{"compound": "RhCd₂", "space_group": "P4/mmm", "system": "(001) biaxial strain, ε∥ = +1.6%, ε⊥ = 0", "method": "GGA-PBEsol", "density of states within about 0.2 eV of the Fermi level [states/eV per atom]": 0.386, "mean Fermi velocity [10⁵ m/s]": 7.026, "energy relative to the unstrained cell [meV/atom]": 5.728, "mean in-plane stress, positive in tension [GPa]": 3.189}
{"compound": "simple cubic Sb", "system": "at p = 4.5 GPa", "method": "r²SCAN", "lattice constant a [Å]": 3.019, "density [g/cm³]": 7.350, "mean distance to the nearest neighbour [Å]": 3.019, "shortest distance from Sb to its first shell of neighbours [Å]": 3.019, "longest distance from Sb to its first shell of neighbours [Å]": 3.019, "experiment": "Sb (Pm-3m) at ambient pressure: a = 3.16 Å (diffraction); Sb (R-3m) at ambient pressure: density 6691 kg/m³ (293 K)"}
{"compound": "Hf₂NbN₃", "space_group": "Cmcm", "method": "DFT-LDA", "density of states within about 0.4 eV of the Fermi level [states/eV per atom]": 0.370}
{"compound": "W₂S₃Se", "space_group": "Cm", "method": "HSE06@PBE", "computed smallest direct gap [eV]": 2.024}